DFT results

chalcopyrite MgSnAs2 (I-42d) by HSE06 → calculated minimum direct energy gap 1.25 eV, crystallographic density D_x 4.40 g/cc, E_hull (compound itself excluded from the hull) -38 meV atom⁻¹
KYW2O8 (C2/m) by HSE06 → calculated minimum direct energy gap 5.20 eV, calculated E_g^SOC 5.16 eV, crystallographic density D_x 6.51 g/cc, E_hull (compound itself excluded from the hull) 12 meV atom⁻¹; vs expt.: KYW2O8 (C2/c): band gap = 4.3 eV (single crystal), density = 6.5 g/cm³ (single crystal)
double perovskite barium indium tantalate by HSE06 → calculated minimum direct energy gap 5.93 eV, calculated E_g^SOC 5.84 eV
La3Au3Sb4 (I-43d) by HSE06 → calculated minimum direct energy gap 1.02 eV; vs expt.: smallest direct gap = 0.7 eV (polycrystal, optical reflectivity)
defect chalcopyrite CdIn2Te4 (I-4) by HSE06 → calculated minimum direct energy gap 1.66 eV, calculated E_g^SOC 1.35 eV; vs expt.: smallest direct gap = 1.25 eV (293 K, unpolarized, optical absorption), band gap = 1.15 eV (indirect)
Sr₃CaO₄ (I4/mmm, tetragonal) by HSE06 → calculated minimum direct energy gap 4.88 eV
ZnInAlO₄ (Cmcm, orthorhombic) by HSE06 → calculated minimum direct energy gap 3.51 eV, calculated E_g^SOC 3.34 eV
chalcopyrite copper aluminum diselenide (I4̄2d, tetragonal) by HSE06 → calculated minimum direct energy gap 2.28 eV, calculated E_g^SOC 2.24 eV; vs expt.: band gap = 2.7 eV (chalcopyrite, direct), band gap = 2.67 eV (direct)
alpha-lanthanum metaborate by HSE06 → calculated minimum direct energy gap 7.34 eV, calculated E_g^SOC 7.34 eV, crystallographic density D_x 4.20 g/cc, E_hull (compound itself excluded from the hull) 8 meV atom⁻¹; vs expt.: density = 4.2 g/cm³ (single crystal, X-ray density, X-ray diffraction)
LN-type zinc metastannate by HSE06 → calculated minimum direct energy gap 3.13 eV, calculated E_g^SOC 3.12 eV; vs expt.: band gap = 3.4 eV
As₂OSe₂ (P1̄, triclinic) by HSE06 → calculated minimum direct energy gap 1.62 eV
MgMnO₃ ilmenite by HSE06 → calculated minimum direct energy gap 4.24 eV
thortveitite-type yttrium disilicate by PBE0 → calculated minimum direct energy gap 7.37 eV, calculated E_g^SOC 7.37 eV, crystallographic density D_x 4.02 g/cc, E_hull (compound itself excluded from the hull) -21 meV atom⁻¹; vs expt.: density = 4.02 g/cm³ (β, theoretical (X-ray) density)
Ho₂CCl₂ (P3̄m1, trigonal) by HSE06 (remark: 4f levels left out) → calculated minimum direct energy gap 1.62 eV
HgGa₄As₄S (R3m, rhombohedral) by HSE06 → calculated minimum direct energy gap 1.08 eV, calculated E_g^SOC 0.97 eV
weberite-type Y₃TaO₇ (C222₁, orthorhombic) by HSE06 → calculated minimum direct energy gap 5.43 eV, calculated E_g^SOC 5.12 eV
praseodymium gallate (PrGaO₃) (Pnma, orthorhombic) by HSE06 (remark: 4f levels left out) → calculated minimum direct energy gap 5.60 eV
AlO(OH) (Pmn21) by HSE06 → calculated minimum direct energy gap 7.90 eV
Cu₂BeSiTe₄ (I4̄, tetragonal) by HSEsol → calculated minimum direct energy gap 1.78 eV, crystallographic density D_x 5.74 g/cc, E_hull (compound itself excluded from the hull) -14 meV atom⁻¹
AgMg₂AlSe₄ (I4̄2m, tetragonal) by HSE06 → calculated minimum direct energy gap 2.90 eV, crystallographic density D_x 4.05 g/cc, E_hull (compound itself excluded from the hull) -2 meV atom⁻¹
Mn4Sb2O9 (P-3c1) by HSE06 → calculated minimum direct energy gap 2.24 eV
AgCuCdSiSe₄ (I4̄, tetragonal) by HSE06 → calculated minimum direct energy gap 1.37 eV
Bi3FeO7 (C2221) by HSE06 → calculated minimum direct energy gap 0.22 eV
Mg2GeSiN4 (Pmn21) by HSE06 → calculated minimum direct energy gap 3.97 eV
Bi₃InTe₆ (R3m, rhombohedral) by HSE06 → calculated minimum direct energy gap 0.95 eV
Sb₂TeS₂ (R3m, rhombohedral) by HSE06 → calculated minimum direct energy gap 0.90 eV
Nd₂Mo₄O₁₅ (P1̄, triclinic) by HSE06 (remark: 4f levels left out) → calculated minimum direct energy gap 4.82 eV, calculated E_g^SOC 4.78 eV
K2AgSb (Cmcm) by HSE06 → calculated minimum direct energy gap 1.95 eV
Li₂GeSe₃ (Cmc2₁, orthorhombic) by HSE06 → calculated minimum direct energy gap 2.88 eV
KNaLaNbO5 (P4/nmm) by HSE06 → calculated minimum direct energy gap 5.12 eV
In₂SiO₅ (Pnnm, orthorhombic) by HSE06 → calculated minimum direct energy gap 4.03 eV, calculated E_g^SOC 3.88 eV, crystallographic density D_x 4.90 g/cc, E_hull (compound itself excluded from the hull) 52 meV atom⁻¹
SrAu₂SiSe₄ (C222₁, orthorhombic) by HSE06 → calculated minimum direct energy gap 1.75 eV